{"formula": "CaAsH", "sg": "P21/m", "xc": "DFT (PBEsol)", "atomic volume [Å³ per atom]": 18.3}
{"formula": "Ta2NbWRu2", "sg": "Cmmm", "xc": "MACE-MPA-0 (machine-learned potential)", "atomic volume [Å³ per atom]": 16.3}
{"formula": "CaAgAsO4", "sg": "I-4", "xc": "r2SCAN meta-GGA", "atomic volume [Å³ per atom]": 17.7}
{"formula": "CuTlSe2", "sg": "I-42d", "xc": "r2SCAN meta-GGA", "atomic volume [Å³ per atom]": 25.7, "experiment": "volume 24.81 Å³/atom (diffraction)"}